{"compound": "orthorhombic HfTi3N4", "space_group": "No. 65", "method": "DFT-r2SCAN", "formation enthalpy [eV per atom]": -1.91}
{"compound": "trigonal MoTaC2", "space_group": "No. 164", "method": "DFT-r2SCAN", "formation enthalpy [eV per atom]": -0.14}
{"compound": "NaCl-type SrS", "method": "DFT-PBE", "formation enthalpy [eV per atom]": -2.14, "experiment": "formation enthalpy -110 kcal/mol (298 K)"}
{"compound": "NaCl-type LaSb", "method": "SevenNet-l3i5 (machine-learned potential)", "formation enthalpy [eV per atom]": -1.29, "experiment": "formation enthalpy -261.1 kJ/mol (300 K, direct-reaction isoperibol calorimetry)"}
{"compound": "trigonal PbGaSnH", "space_group": "No. 156", "method": "DFT-PBEsol", "formation enthalpy [eV per atom]": 0.14}
{"compound": "tetragonal NiCu", "space_group": "No. 141", "method": "DFT-PBEsol", "formation enthalpy [eV per atom]": 0.04}
{"compound": "PbSe2", "space_group": "P42/mnm", "method": "DFT (LDA)", "formation enthalpy [eV per atom]": 0.17}
{"compound": "TiWMoNi", "space_group": "F-43m", "method": "DFT-PBE", "formation enthalpy [eV per atom]": -0.05}
{"compound": "rhombohedral ZrSiC2", "space_group": "No. 160", "method": "DFT-r2SCAN", "formation enthalpy [eV per atom]": -0.11}
{"compound": "tetragonal LaRu2Si2", "space_group": "No. 139", "method": "DFT-PBEsol", "formation enthalpy [eV per atom]": -0.90}
{"compound": "half-Heusler TiNiSb", "method": "DFT-PBEsol", "formation enthalpy [eV per atom]": -0.54}
{"compound": "tetragonal LaSn2Pb", "space_group": "No. 123", "method": "DFT-PBEsol", "formation enthalpy [eV per atom]": -0.59}
{"compound": "Hf2TaC2N", "space_group": "P-3m1", "method": "DFT-PBE", "formation enthalpy [eV per atom]": -1.17}
{"compound": "trigonal SrAlGeH", "space_group": "No. 156", "method": "PET-OMAD-S (machine-learned potential)", "formation enthalpy [eV per atom]": -0.54}
{"compound": "cubic CaMg3O4", "space_group": "No. 221", "method": "PBE+D3", "formation enthalpy [eV per atom]": -2.66}
{"compound": "CaC2-I", "space_group": "I4/mmm", "method": "DFT-r2SCAN", "formation enthalpy [eV per atom]": -0.21, "experiment": "formation enthalpy -59.8 kJ/mol (C11, 298 K)"}
{"compound": "rhombohedral BeZnSeTe", "space_group": "No. 160", "method": "PET-OMAD-S (machine-learned potential)", "formation enthalpy [eV per atom]": -0.53}
{"compound": "NbVSi", "space_group": "P3m1", "method": "DFT-r2SCAN", "formation enthalpy [eV per atom]": 0.03}
{"compound": "tetragonal YRu2Si2", "space_group": "No. 139", "method": "DFT-PBE", "remark": "doubtful: it includes the strain energy of another functional's geometry", "formation enthalpy [eV per atom]": -0.89}
{"compound": "Ti3Al", "space_group": "P63/mmc", "method": "DFT-r2SCAN", "formation enthalpy [eV per atom]": -0.31, "experiment": "formation enthalpy -96 kJ/mol, or -0.25 eV/atom"}
{"compound": "WMoCSi", "space_group": "P3m1", "method": "WC", "formation enthalpy [eV per atom]": -0.10}
{"compound": "cubic Sr4S3O", "space_group": "No. 221", "method": "DFT-PBE", "formation enthalpy [eV per atom]": -2.15}
{"compound": "tetragonal Ta2CuAl5", "space_group": "No. 123", "method": "DFT-PBEsol", "formation enthalpy [eV per atom]": -0.20}
{"compound": "tetragonal WTiC", "space_group": "No. 119", "method": "DFT-r2SCAN", "formation enthalpy [eV per atom]": -0.43}
{"compound": "tetragonal TiWRuCu", "space_group": "No. 99", "method": "r2SCAN+SOC", "formation enthalpy [eV per atom]": -0.10}
{"compound": "antiperovskite Sc3AlC", "space_group": "No. 221", "method": "SevenNet-l3i5 (machine-learned potential)", "formation enthalpy [eV per atom]": -0.64}
{"compound": "galena (PbS)", "system": "initial space group Pmmn", "method": "DFT-PBEsol", "formation enthalpy [eV per atom]": -0.57, "experiment": "formation enthalpy -98.3 kJ/mol (rocksalt, 300 K)"}
{"compound": "cubic TaWMo2", "space_group": "No. 225", "method": "DFT-r2SCAN", "formation enthalpy [eV per atom]": -0.14}
{"compound": "WAlC2", "space_group": "P3m1", "method": "revTPSS", "remark": "doubtful: it includes the strain energy of another functional's geometry", "formation enthalpy [eV per atom]": 0.32}
{"compound": "beta-HgS", "method": "LAK", "remark": "doubtful: it includes the strain energy of another functional's geometry", "formation enthalpy [eV per atom]": -0.04, "experiment": "formation enthalpy -53.6 kJ/mol, or -0.278 eV/atom (metacinnabar, 298 K)"}
{"compound": "TaInS2", "space_group": "P-6m2", "method": "DFT-PBEsol", "formation enthalpy [eV per atom]": -0.96}
{"compound": "cubic Mg4Ag4SbAs3", "space_group": "No. 215", "method": "DFT (LDA)", "remark": "doubtful: it includes the strain energy of another functional's geometry", "formation enthalpy [eV per atom]": -0.22}